monoclinic MnAl7Nb8O31F (Pm) by r2SCAN0 => ΔE_f -3.09 eV per atom
hexagonal CsNa2SrPd6B2 (P6/mmm), face: (0 0 1) by r2SCAN => A({0001})/A_total from the Wulff construction 55 %
Mg2SnGeN4 (Pmn21) by r2SCAN+rVV10 => cell volume per atom 12.7 Å³/atom
orthorhombic Lu2O2Te (Pnma) by r2SCAN => ρ 9.12 g/cm³, energy relative to the most stable decomposition products -72 meV atom⁻¹, cohesive energy (E_coh) 6.49 eV per atom
orthorhombic Sr3PtO4 (Pmma) by HSEsol => net magnetization 0.00 μB per atom
half-Heusler ZrRuTe by r2SCAN+rVV10 => ρ 8.61 g/cm³, energy relative to the most stable decomposition products -61 meV atom⁻¹, cohesive energy (E_coh) 5.89 eV per atom
Li4Sc3Zr7Ir8Cu3Sn6Sb4 (Pm), (001) surface by r2SCAN => surface energy γ 1.41 J/m^2
monoclinic Y5ThO9 (C2/m) by r2SCAN => calculated electronic band gap 0.26 eV
(110) orthorhombic La6Ni2Bi surface (Immm), non-spin-polarized by r2SCAN => surface energy γ 0.57 J/m^2
rhombohedral Ca2BiTaO6 (R3) by r2SCAN => ρ 6.72 g/cm³, energy relative to the most stable decomposition products 42 meV atom⁻¹, cohesive energy (E_coh) 5.93 eV per atom
tetragonal Zr3Ir (P4/mmm) by r2SCAN => cell volume per atom 20.3 Å³/atom [measured: Zr3Ir (I-42m): volume 20.59 Å³/atom (diffraction)]
HgAl2TeSe3 (P1) by derived from HSE06, and from the study of doping limits (r2SCAN+rVV10, against HSE06's band edges) => energy difference between the n-type and p-type doping limits 1.20 eV